First-principles data

Co<sub>2</sub>Mn<sub>2</sub>N (P4/mmm), (110) biaxial strain, ε = -1% / WC / net magnetic moment μ: 1.11 μB/atom
V<sub>6</sub>CN<sub>5</sub> (P2/m) / GGA-PBEsol / density of states within about 0.4 eV of the Fermi energy: 0.746 states/eV per atom
SiSn (Cm), (100) biaxial strain, ε = -1% / GGA-PBEsol / cell volume per atom: 26.4 Å³ per atom
PtSiCSn (P3m1), under biaxial strain of +1.5% in the (0001) plane, other dimensions fixed / rev-vdW-DF2 / average nearest-neighbor distance: 2.154 angstrom / distance from tin to the closest atom in its first coordination shell: 2.167 angstrom / maximum distance from Sn to its first-shell neighbors: 2.237 angstrom
TiZr<sub>3</sub>O<sub>8</sub> (I-42m), (110) biaxial strain, ε = -1% / GGA-PBEsol / ε<sub>zz</sub> (z normal to the (110) plane): 1.404 %
NbHfSr<sub>2</sub>O<sub>6</sub> (P4/mmm), +1.5% uniaxial deformation along [110] / PET-OMAD-S (machine-learned potential) / cell volume per atom: 13.5 Å³ per atom
GaInSc<sub>2</sub>O<sub>6</sub> (P-3m1), -0.75% uniaxial deformation along [0001] / SevenNet-l3i5 (machine-learned potential) / total energy per atom referenced to zero strain: 0.475 meV per atom / axial stress under uniaxial loading (tensile positive): -1.602 GPa
Zr3NbTi4Si8 (Pmm2) / GGA-PBE / density of states within about 0.4 eV of the Fermi energy: 0.580 states/eV per atom
Ge<sub>2</sub>BiSbTe<sub>5</sub> (R3m) / rev-vdW-DF2 / cell parameter a: 4.262 angstrom / unit-cell parameter c: 53.67 angstrom / volumetric mass density: 6.573 g/cm³ / average nearest-neighbor distance: 2.975 angstrom
NbOBrI, sheet / SCAN / EA: 4.38 eV
hcp metallic silver (P6<sub>3</sub>/mmc), (11-20) biaxial strain, ε = +0.75% / r²SCAN (remark: doubtful: the k-mesh, or the interpolation on it, may be too coarse) / total energy per atom referenced to zero strain: 1.034 meV per atom / average in-plane stress (tensile positive): 1.217 GPa
Nb<sub>2</sub>O<sub>5</sub> (diniobium pentoxide) (Pmmn), (010) biaxial strain, ε = +2.25% / GGA-PBE / CBM effective mass: 0.80 mₑ; vs experiment: Nb2O5 (α): electron mass 4 m_e (oxygen-deficient, n-type, Seebeck effect)
LaYO<sub>3</sub> (lanthanum yttriate) (P3m1), (10-10) biaxial strain, ε = +2.25% / GGA-PBE / theoretical E<sub>g</sub> (direct): 4.397 eV
In<sub>3</sub>GaSb<sub>2</sub>Bi<sub>2</sub> (Cm) / PET-OMat-S (machine-learned potential) / ΔE<sub>f</sub>: -0.03 eV per atom
AuLiSb (P4/nmm), (100) biaxial strain, ε = -1% / MACE-MPA-0 (machine-learned potential) / cell volume per atom: 22.8 Å³ per atom
Pb<sub>4</sub>As (I4/mmm) / GGA-PBE / cell volume per atom: 29.8 Å³ per atom
3C-aluminium nitride / r²SCAN+D4 / theoretical E<sub>g</sub> (direct): 4.968 eV; vs experiment: AlN (F-43m): smallest direct gap 5.93 eV (film, spectroscopic ellipsometry)
ScInGa2O6 (R3), -1.5% biaxial strain in the (0001) plane / GGA-PBE / cell volume per atom: 11.1 Å³ per atom
TiSiC2 (P63mc), -2% biaxial strain in the (0001) plane / GGA-PBEsol (remark: without LO-TO splitting) / highest optical phonon frequency at Γ: 807 cm-1
h-BN (P63/mmc) / LDA (remark: doubtful: it includes the strain energy of another functional's geometry) / total energy with respect to the R3m structure: 2.20 meV per atom
Ni<sub>6</sub>Y<sub>3</sub>Si<sub>2</sub> (Im-3m), -1.2% uniaxial deformation along [111] / SevenNet-0 (machine-learned potential) / cell volume per atom: 15.3 Å³ per atom
CrN (chromium(III) nitride) (I4/mmm) / GGA-PBEsol / shear modulus (VRH average): 143.5 GPa / Young's modulus E in the Hill approximation: 366.9 GPa / maximum local spin moment: 2.132 μB / Voigt-Reuss-Hill Poisson ratio ν<sub>VRH</sub>: 0.278 / longitudinal wave velocity of the polycrystalline aggregate: 8.482 km/s / transverse wave speed c<sub>T</sub> in a polycrystalline solid: 4.702 km/s; vs experiment: CrN (B1-NaCl, Fm-3m): Young's modulus 400 GPa; CrN (Fm-3m): Poisson's ratio 0.22 (film); CrN (orthorhombic, Pnma): ordered moment 2.4 μB (for Cr)
Hf<sub>2</sub>SrBaO<sub>6</sub> (P4/mmm), P = 3 GPa / TPSS / cell volume per atom: 14.1 Å³ per atom
AlGaSc<sub>2</sub>N<sub>4</sub> (Imm2) / HSE06 / theoretical energy gap: 1.87 eV
RhLaSi<sub>3</sub> (I4mm), in the LaRhGe<sub>3</sub> lattice / rSCAN / density of states within about 0.2 eV of the Fermi energy: 0.345 states/eV per atom
Pb<sub>2</sub>LaNaO<sub>6</sub> (P4/mmm) / r²SCAN (remark: doubtful) / density of states within about 0.2 eV of the Fermi energy: 0.035 states/eV per atom
In3Pb (Cmmm) / GGA-PBEsol / volumetric mass density: 8.550 g/cm³ / average nearest-neighbor distance: 3.268 angstrom / cell parameter a: 4.614 angstrom / unit-cell edge length b: 4.926 angstrom / unit-cell parameter c: 9.426 angstrom / mean bond length between the Pb site and its 12 nearest neighbours: 3.401 angstrom
Sn<sub>2</sub>Ni<sub>5</sub>Pd (Pmm2) / GGA-PBE / ΔE<sub>f</sub>: -0.21 eV per atom
PbO (plumbous oxide), free-standing 2D crystal, in-plane uniaxial ε = +1.5%, ⊥ shortest lattice translation / GGA-PBE / theoretical E<sub>g</sub> (direct): 2.504 eV
Mo<sub>2</sub>Se<sub>3</sub>Te (P-3m1) / PBE+D3(BJ) / cell volume per atom: 20.8 Å³ per atom
Sn<sub>2</sub>InAgLi<sub>4</sub> (R-3m), -1.5% uniaxial deformation along [11-20] / GGA-PBE / density of states within about 0.2 eV of the Fermi energy: 0.331 states/eV per atom / total energy per atom referenced to zero strain: 0.494 meV per atom / axial stress under uniaxial loading (tensile positive): -0.474 GPa
SrBa<sub>2</sub>Si<sub>6</sub>N<sub>2</sub>O<sub>12</sub> (P3), P = 3 GPa / MACE-MPA-0 (machine-learned potential) / cell volume per atom: 13.4 Å³ per atom